DFT results

Compound; Symmetry; Case; Method; Remark; top zone-centre optical mode [1/cm]; measured
HfZrNO; R3m, #160; -; MACE-MPA-0 (machine-learned potential); without LO-TO splitting; 502; -
Pb2OF5; C2/m, #12; -; SevenNet-l3i5 (machine-learned potential); without LO-TO splitting; 598; -
1T-niobium(IV) selenide; -; (0001) plane strained biaxially by -1%; PBE+D3(BJ); without LO-TO splitting; 314; -
RbWP2F; P4/mmm, #123; -; PET-MAD-S 1.6 (machine-learned potential); without LO-TO splitting; 383; -
AlBNP; P-6m2, #187; -; r2SCAN+rVV10; without LO-TO splitting; 1041; -
CaMg2Bi2; P-3m1, #164; -; r2SCAN; without LO-TO splitting; 240; -
Zr3GeO8; P4/mmm, #123; -; rigid-ion Morse (force field); without LO-TO splitting; 935; -
indium mononitride (InN); -; -; PBEsol; without LO-TO splitting; 562; InN (F-43m): highest zone-centre phonon 457 cm⁻¹ (film, Raman scattering)